compound	space group	system	functional	volume [Å³/atom]	measured
K3LiFe2F9	P4/mmm	-	PBE+U	14.6	-
Hf2ZrO6	Immm, #71	-	GGA-PBE	11.0	-
thiospinel tricobalt tetrasulfide	-	-	r²SCAN	14.1	volume = 14.91 Å³/atom (diffraction)
Ba2SrTi3O9	Cmmm, #65	16 GPa	CHGNet 0.3.0 (machine-learned potential)	11.9	-
La2TiCrO7	Cmc21, #36	-	PBE+U	12.6	-
PbZnSe2	P63mc, #186	-	r²SCAN	29.8	-
Ba2RuSnO6	P4/mmm, #123	[100] axis strained uniaxially by +2%	GGA-PBE	14.1	-
lead metastannate	Imma, #74	-	GGA-PBEsol	13.5	PbSnO3 (Fd-3m): volume = 15.39 Å³/atom (diffraction)
rhombohedral sodium niobium oxide	R3c, #161	+0.8% isotropic strain within the (0001) plane	WC	12.1	unstrained NaNbO3 (R3c): volume = 11.93 Å³/atom (84 K, diffraction)
SiGe	Pmma	-0.5% biaxial strain in the (001) plane	Tersoff (force field)	21.2	-
bcc iron	Im-3m, #229	-	revPBE	11.7	volume = 11.64 Å³/atom (10 K, diffraction)
GaBO2S	Ima2, #46	-	GGA-PBEsol	13.3	-
argutite (germanium oxide)	-	5 GPa	PBE+D3	9.7	GeO2 (P42/mnm) at ambient pressure: volume = 9.26 Å³/atom (diffraction)
monoclinic GaAlO3	-	-	DFT-LDA	9.6	-
Ca3Sn2O7	Cmcm	-	MACE-MPA-0 (machine-learned potential)	13.6	-
InAlN2	P3m1, #156	[0001] axis strained uniaxially by +1.5%	CHGNet 0.3.0+D3(BJ) (machine-learned potential)	13.0	-
CaCu5-type LaCo5	P6/mmm	-	SevenNet-0 (machine-learned potential)	14.5	volume = 14.96 Å³/atom (diffraction)
Sb4O5S5	P-1, #2	-	GGA-PBEsol	21.9	-
zincblende silicon carbide	-	[001] axis strained uniaxially by -1%	Tersoff (force field)	10.0	unstrained SiC (F-43m): volume = 10.35 Å³/atom (diffraction)
BiScAlN3	P3m1, #156	-	r²SCAN	12.0	-
PbSn	P4/mmm, #123	-	r2SCAN+rVV10	30.5	-
wurtzite MgTe	P63mc	-	PET-OMAD-S (machine-learned potential)	33.3	volume = 33.00 Å³/atom (diffraction)
magnesium chromate	I41/amd, #141	-	RPBE	12.2	MgCrO4 (Cmcm): volume = 11.78 Å³/atom (diffraction)
ScNb3	P2/m, #10	-	GGA-PBE	19.3	-